DFT results

YSi2 (P6/mmm) by PBEsol => volume 19 Å³ per atom [lab value: volume = 17.71 Å³/atom (diffraction)]
Al4PSbAs2 (I-4), +2.4% biaxial strain in the (110) plane by r2SCAN => strain normal to the (110) plane -1.264 %
CdZn5O6 (Cm), under biaxial strain of -1.5% in the (010) plane by PBE => volume 13 Å³ per atom
TaVO4 (Cmmm) by CHGNet 0.3.0 (machine-learned potential) => volume 12 Å³ per atom
YLuF6 (P2/m) by PET-MAD-S 1.6 (machine-learned potential) => bulk modulus 86 GPa
InNaO (P4/mmm) by PW91 => formation energy -1.0 eV per atom
ordered Si0.5Sn0.5 (P63mc), relaxed from P63mc polymorph 1 by PBEsol => energy relative to the R3m structure 2.11 meV/atom
Sr2IrNiO6 (I4/m) by LDA (remark: doubtful) => density of states within about 0.2 eV of the Fermi level 1.174 states/eV per atom, spin polarisation near the Fermi level 5.53 %
MnCoW2O8 (P2) by PBEsol => formation energy -1.9 eV per atom
WS2, sheet, on the lattice of WSe2 by r2SCAN => computed smallest direct gap 1.435 eV
CdCl2-type NiCl2, under an applied pressure of 1.5 GPa by LDA+U => largest spin moment on one atom 1.546 μB [lab value: NiCl2 (R-3m) at ambient pressure: ordered moment = 2.11 μB (for Ni)]
MnCoAl2 (P4/mmm) by rVV10 (remark: doubtful: it includes the strain energy of another functional's geometry) => formation energy -0.4 eV per atom
NbMoPt2 (Pmm2) by MACE-MPA-0 (machine-learned potential) (remark: without LO-TO splitting) => highest zone-center phonon frequency 172 cm⁻¹
SrZr3O6 (R32) by HSE06 (remark: doubtful: the step to a band edge, which was taken from another method's bands, may not hold here) => computed smallest direct gap 0.487 eV
ZnSiN2 (P3m1) by PBE => hole mass (harmonic mean over directions) 0.584 m_e, shear modulus (Hill average) 91.12 GPa, Young's modulus (Hill average) 231.1 GPa, elastic constant C11 298.8 GPa, elastic constant C12 112.8 GPa
Li9Sn4 (P63/mmc), under biaxial strain of -0.8% in the (0001) plane by PBE+D3 => computed band gap 0.0 eV